## In3Ga3PAs5 (space group Pm), Sn substituting for In (next to 2 As and 2 P), 1 in 6
AM05 results
remark: doubtful: it includes the strain energy of another functional's geometry
substitution energy: 0.9 eV

## Zn2HgIn3P3S3 (space group Cm)
Hartree-Fock results
computed band gap: 7.3 eV

## IrPd7 (space group Fm-3m), Co on the Ir site, site fraction 1/4
r²SCAN results
remark: doubtful
substitution energy: -0.5 eV

## TiV8Mo3 (space group P3m1), W on the Mo site (next to 3 Mo, 1 Ti and 12 V), site fraction 1/9
r2SCAN+SOC results
substitution energy: -0.1 eV

## AuSnBi2 (space group Pmmn), (100) surface, 7.8 Å film
r²SCAN results
surface energy: 0.4 J/m²

## Zr3Ti5Cd4Au4 (space group Pm)
PET-OMat-S (machine-learned potential) results
shear modulus (Hill average): 38.82 GPa
Young's modulus (Hill average): 103.2 GPa
highest zone-centre vibration of the computed cell: 249.9 cm⁻¹
energy of mixing from Ti2CdAu and Zr2CdAu in the P21/m structure: 17.59 meV/atom
Poisson's ratio (Hill average): 0.330
longitudinal speed of sound in a polycrystal: 4.026 km/s

## Ti2NbCN2 (space group I4/mmm)
r2SCAN-L results
density of states within about 0.2 eV of the Fermi level: 0.365 states/eV per atom

## AgCuNiSn (space group Ama2), (010)-oriented surface, slab thickness = 4.5 Å
r2SCAN+rVV10 results
work function: 4.6 eV

## CuGa2Te4 (space group P-42m), I on the Te site, site fraction 1/16
GGA-PBEsol results
density of states within about 0.4 eV of the Fermi level: 0.417 states/eV per atom

## Li2TaBiO6 (space group R3), Zr on the Ta site, site fraction 1/7
HSE results
net spin moment of the cell: 1 μB

## CdHgZn6Te3Se5 (space group Cm)
GGA-PBEsol results
energy of mixing from CdHgZn6Te8 and CdHgZn6Se8 in the Cm structure: 22.42 meV/atom

## Co5Cu2 (space group Immm)
SevenNet-0 (machine-learned potential) results
shear modulus (Hill average): 53.53 GPa
Young's modulus (Hill average): 145.7 GPa
Poisson's ratio (Hill average): 0.361
longitudinal speed of sound in a polycrystal: 5.219 km/s
transverse speed of sound in a polycrystal: 2.434 km/s
elastic Debye temperature: 366.1 K

## LaCuCdAs2 (space group P3m1), Mg substituting for Cu, 1 in 6
r2SCAN+D3(BJ)-ATM+SOC results
remark: doubtful: it includes the strain energy of another functional's geometry
substitution energy: -0.7 eV

## W4Mo2C3 (space group Cm), (010)-oriented surface, slab thickness = 9.0 Å
GGA-PBEsol results
work function: 4.7 eV

## Ni3AsS, (010)-oriented slab, around 13 Å in thickness, indices relative to the ordered structure's axes, outermost S exchanged for Te
r²SCAN results
work function: 4.4 eV

## Ca4Pd2N (space group I4/mmm), neutral O interstitial, 35-atom cell
r²SCAN results
largest shift of a host atom: 0.430 Å

## Mg6ZnHgSe6Te2 (space group Cm)
r²SCAN results
energy of formation: -1.1 eV per atom

## ThOI2 (space group R3m)
MACE-MPA-0+D3(BJ) (machine-learned potential) results
remark: without LO-TO splitting
top optical phonon: 325 cm⁻¹

## MgScRhPd (space group F-43m), (110)-oriented surface, slab thickness = 11.2 Å
GGA-PBEsol results
work function: 4.1 eV

## In5Se8 (space group I-4m2), neutral vacancy on the Se sublattice (3-fold site), Se-rich environment, 26 atoms per supercell
r²SCAN results
defect formation energy: -0.5 eV

## L10 NiPt (space group P4/mmm)
r²SCAN results
density of states within about 0.4 eV of the Fermi level: 1.087 states/eV per atom
spin polarisation near the Fermi level: -59.84 %
largest spin moment on one atom: 0.878 μB
experiment: Ni0.5Pt0.5 (alloy, Fm-3m): ordered moment = 0.28 μB (for Ni, magnetic diffuse neutron scattering)

## Sc3Mn2IrSnGe2 (space group Amm2)
N12 results
density of states within about 0.4 eV of the Fermi level: 0.812 states/eV per atom
spin polarisation near the Fermi level: -33.86 %
largest spin moment on one atom: 2.246 μB
energy of mixing from Sc3Mn2IrGe3 and Sc3Mn2IrSn3 in the Amm2 structure: 39.36 meV/atom

## Pt4Se3S (space group Pm-3m)
BEEF-vdW results
bulk modulus: 119 GPa

## Ca2Pd2Ge (space group C2/c), (100)-oriented surface, slab thickness = 9.4 Å
MACE-MPA-0 (machine-learned potential) results
surface energy: 0.8 J/m²

## Ga2Al2P3As (space group Cmm2), neutral antisite P on the As sublattice, simulation box of 32 atoms
r²SCAN results
mean outward shift of the defect site's first shell of neighbours: -0.059 Å
largest shift of a host atom: 0.061 Å

## ScIr6Si4 (space group P-6m2), neutral vacancy on the Ir sublattice (11-fold site), simulation box of 33 atoms
OFR2 results
density of states within about 0.4 eV of the Fermi level: 0.350 states/eV per atom

## Pd4Al (space group P213), Ni on the Pd site (site 1 of 2), with 6.25% nickel
LDA results
density of states within about 0.4 eV of the Fermi level: 0.769 states/eV per atom

## RbTlLiMnH6 (space group P3m1)
rev-vdW-DF2 results
volume: 14 Å³ per atom

## Pd6NiAu2Sn6 (space group P3m1), Ga on the Sn site (site 4 of 6), site fraction 1/18
HSE results
density of states within about 0.4 eV of the Fermi level: 0.303 states/eV per atom

## Nb3Si2 (space group P4/mbm), Pb on the Si site, site fraction 1/12
r2SCAN+SOC results
substitution energy: 3.4 eV

## cobalt pyrophosphate (space group P21/c), neutral vacancy on the O sublattice (site 1 of 4), simulation box of 44 atoms
PBEsol+DMFT results
remark: not the ground state
largest lasting moment of a d shell in the paramagnet: 2.904 μB
largest instantaneous moment of a d shell: 2.921 μB

## USiS (space group P4/nmm), neutral vacancy on the S sublattice, vs. pure elements, 24 atoms/cell
HSE results
remark: doubtful: it includes the strain energy of another functional's geometry
defect formation energy: 4.0 eV